First-principles data

crystal	symmetry	case	method	remark	result	measured
LiBr	P63/mmc	-	r2SCAN	-	shear modulus (Hill average) 16.87 GPa; Young's modulus (Hill average) 42.25 GPa; energy relative to the rocksalt structure 10.92 meV/atom; Poisson's ratio (Hill average) 0.252; longitudinal speed of sound in a polycrystal 3.822 km/s	LiBr (Fm-3m): longitudinal speed of sound 3.621 km/s (isotropic speed); LiBr (NaCl structure, Fm-3m): Young's modulus 37.67 GPa (polycrystal, 298 K, Voigt-Reuss-Hill average of single-crystal constants, from single-crystal elastic constants), Poisson's ratio 0.255 (polycrystal, 298 K, Voigt-Reuss-Hill average of single-crystal constants, from single-crystal elastic constants); LiBr (rock salt, Fm-3m): shear modulus 14.7 GPa (300 K, Hill average of single-crystal elastic constants, ultrasonic pulse)
cubic Fe1 Sb1 V1	F-43m	-	PBEsol	-	density 8.082 g/cm³; mean distance to the nearest neighbour 2.480 Å; lattice constant a 5.727 Å; mean distance from the V site to its 4 nearest neighbours 2.480 Å	a = 5.823 Å (MgAgAs type (half-Heusler))
MoReS2Te2	P3m1	-3% biaxial strain in the (0001) plane	PBE+D3(BJ)	-	density of states within about 0.2 eV of the Fermi level 0.368 states/eV per atom; mean in-plane stress, positive in tension -5.865 GPa	-
trigonal Be3 Hg1 S4	P3m1	-	PBE	-	elastic Debye temperature 407.5 K	-
trigonal Ga3 In1 Sb4	P3m1	-	PBE	-	energy of formation -0.13 eV/atom	-
In3GaP4	I422	at 0.5 GPa	r2SCAN	-	density of states within about 0.2 eV of the Fermi level 0.548 states/eV per atom	-
NiPt	P-6m2	+1.2% uniaxial strain along [0001]	vdW-DF-C09	-	volume 13.2 Å³/atom	-
Ba4AlSn3	Pmm2	-	PET-MAD-S 1.6 (machine-learned potential)	-	lowest optical phonon at the zone centre (negative if imaginary) 30.01 cm⁻¹	-
orthorhombic Hf2 O6 Pb1 Sr1	Amm2	-	LDA	without LO-TO splitting	top optical phonon 800 cm-1	-
monoclinic LiNiO₂ (lithium nickel oxide)	C2/m	-	PBE	-	mean Fermi velocity 1.396 10⁵ m/s; largest spin moment on one atom 0.721 μB; energy relative to the R-3m structure -5.74 meV/atom	-
tetragonal Al1 B1 N2	P-4m2	-	PBE	-	volume 8.2 Å³/atom	-
GeSiO4	C2/c	-	PBEsol	-	mean electron mass 0.51 m_e	-
rhombohedral Cd2 Pb2 S5 Sn1	R3m	-	r2SCAN	-	volume 23.6 Å³/atom	-
ilmenite CdTiO3	R-3	+2% biaxial strain in the (0001) plane, other dimensions held	HSE06	-	computed band gap 4.60 eV	CdTiO3 (R-3): band gap 4.0 eV (film, 151.04 nm, UV-Vis transmission)
B20 MnSi	P213	+1% biaxial strain in the (001) plane	PBEsol	-	net moment 0.49 μB/atom	unstrained MnSi (B20, P213): saturation moment per atom 0.2 μB (spontaneous moment per Mn; helimagnetic in zero field)
hexagonal Co5 Cu1	P-62m	+3.6% strain along the [1-100] axis, no transverse cell relaxation	LDA	-	density of states within about 0.2 eV of the Fermi level 0.858 states/eV per atom; spin polarisation near the Fermi level -61.46 %; largest spin moment on one atom 1.567 μB	-